Formula  Symmetry  Case  Functional  Remark  Result  measured
ZnLa2TiO6  R-3  -  SevenNet-l3i5 (machine-learned potential)  -  atomic volume 12.6 Å³ per atom  ZnLa2TiO6 (P21/c): volume = 12.33 Å³/atom (diffraction)
BiSbTe3  -  nanosheet  PBE  -  harmonic average of the effective mass of holes over crystal directions 0.475 m_e  -
Ba2OS  R-3m  +2% equibiaxial strain in (0001)  PBE+D3(BJ)  -  atomic volume 27.6 Å³ per atom  -
HfPtS4  P2/m  -1.2% equibiaxial strain in (100)  rev-vdW-DF2  -  d_max from Hf to its first coordination shell 2.534 Å; out-of-plane strain normal to (100) 1.069 %  -
FeCo2CSn  P4/mmm  -  MACE-MPA-0 (machine-learned potential)  -  single-crystal elastic constant C44 81.18 GPa  -
Hf2Zr4C3N3  C2/m  -2.4% equibiaxial strain in (100)  PBE  -  average DOS within approximately ±0.4 eV of the Fermi level 0.244 states/eV per atom; E_strain 24.95 meV/atom; average in-plane normal stress (+ tensile, − compressive) -13.67 GPa  -
ordered Ta0.75Nb0.25C  Cmmm  +2% equibiaxial strain in (001)  MACE-MPA-0 (machine-learned potential)  -  E_strain 18.39 meV/atom; average in-plane normal stress (+ tensile, − compressive) 12.68 GPa  -
CuCl2  -  nanosheet, uniaxial strain of +1.5% in the sheet plane, transverse to the shortest primitive vector  PBEsol+U  doubtful: it relaxed to a cell whose proportions differ from the given one's by over 8%  ionization energy 7.02 eV  -
Pt2GaAl2  P3m1  -  MACE-MPA-0 (machine-learned potential)  -  single-crystal elastic constant C44 62.53 GPa  -
NiO  -  sheet  HSE06  -  highest spin moment of any atom 0.000 Bohr magnetons  -
Cd2MgBr6  P-3m1  -  PBE  -  density ρ 4.310 g/cm^3; mean nearest-neighbour distance 2.499 Å; unit cell dimension a 5.858 Å; c-axis length 9.446 Å; mean distance between the cadmium site and the 8 closest atoms 3.220 Å  -
AlAs  -  -1% equibiaxial strain in (001)  PBE  -  harmonic average of the effective mass of holes over crystal directions 0.229 m_e; E_strain 1.640 meV/atom; average in-plane normal stress (+ tensile, − compressive) -1.101 GPa  -
KMgYN2  P-4m2  at a pressure of 4 GPa  HSE06@PBE  -  calculated bandgap 2.35 eV  -
RhCo4  R-3m  +1% uniaxial strain along [0001]  PBEsol  -  total magnetic moment per atom 1.43 μB per atom  -
WSSe  P-6m2  -  LDA  -  atomic volume 18.3 Å³ per atom  -
TiInO3  R3c  -  PBEsol  -  atomic volume 11.3 Å³ per atom  -